When DyHgPb in F-43m is calculated with MS-B86bl, the DOS within ~0.2 eV of EF is 2.865 states/eV per atom, the average Fermi velocity is 1.013 10⁵ m/s, the degree of spin polarisation around EF is -83.99 % and the maximum spin magnetic moment on a single atom is 4.384 Bohr magnetons.

When Ir2CuAl4 in R-3m is calculated with mBEEF, the DOS within ~0.2 eV of EF is 0.264 states/eV per atom.

When half-Heusler NiMnSb (biaxial ε∥ = +0.75%, (001) plane) is calculated with DFT-r2SCAN, the DOS within ~0.2 eV of EF is 0.269 states/eV per atom, the average Fermi velocity is 8.045 10⁵ m/s, the degree of spin polarisation around EF is 63.33 % and the maximum spin magnetic moment on a single atom is 3.902 Bohr magnetons. In the lab, unstrained NiMnSb (F-43m) shows an ordered moment of 3.85 μB (for Mn, XMCD sum rules).

When Co7Al in Fm-3m (+0.75% biaxial strain in the (001) plane) is calculated with DFT-r2SCAN, the DOS within ~0.2 eV of EF is 0.643 states/eV per atom, the degree of spin polarisation around EF is -56.54 % and the maximum spin magnetic moment on a single atom is 1.895 Bohr magnetons.

We ran DFT-PBEsol on Ru2CoAl3 in Cmmm and found that its DOS within ~0.2 eV of EF is 0.769 states/eV per atom.

When ordered Sr0.5Ca0.5RuO3 in P4/mmm is calculated with DFT-PBEsol, the DOS within ~0.2 eV of EF is 0.572 states/eV per atom, the degree of spin polarisation around EF is 9.73 % and the maximum spin magnetic moment on a single atom is 1.030 Bohr magnetons.

When VCu3 in Pm-3m (with the lattice vectors of VIr3) is calculated with DFT-r2SCAN, the DOS within ~0.2 eV of EF is 0.492 states/eV per atom, the average Fermi velocity is 4.184 10⁵ m/s, the degree of spin polarisation around EF is 2.49 % and the maximum spin magnetic moment on a single atom is 2.460 Bohr magnetons.

When MnSi in Pm-3m is calculated with revTPSS, the DOS within ~0.2 eV of EF is 0.970 states/eV per atom and the average Fermi velocity is 3.954 10⁵ m/s.

We ran TM on Hf2Nb2WC5 in R3m (biaxial ε∥ = -0.8%, (0001) plane) and found that its DOS within ~0.2 eV of EF is 0.269 states/eV per atom.

We ran HSEsol on TiIr2 in Cmmm and found that its DOS within ~0.2 eV of EF is 0.422 states/eV per atom.

We ran DFT (LDA) on Co2Ag3Cu3 in Amm2 and found that its DOS within ~0.2 eV of EF is 1.051 states/eV per atom, its degree of spin polarisation around EF is -70.51 % and its maximum spin magnetic moment on a single atom is 1.364 Bohr magnetons.

When MoReS3Se in P3m1 is calculated with DFT-r2SCAN (remark: doubtful: the average over energy may be far from the value at the Fermi level itself, and can even change the other way), the DOS within ~0.2 eV of EF is 0.384 states/eV per atom.

We ran LAK on LaBiS in P4/nmm ((001) plane strained biaxially by -2.4%, remaining dimensions unchanged) (remark: doubtful: the k-mesh, or the interpolation on it, may be too coarse) and found that its DOS within ~0.2 eV of EF is 0.079 states/eV per atom.

We ran DFT-PBEsol on Ca2In in Cmcm (remark: doubtful) and found that its DOS within ~0.2 eV of EF is 0.789 states/eV per atom.

When Pd3Au2In2 in C2/m is calculated with BEEF-vdW, the DOS within ~0.2 eV of EF is 0.325 states/eV per atom.

When In3BAs4 in Imm2 is calculated with DFT-PBEsol, the DOS within ~0.2 eV of EF is 0.168 states/eV per atom.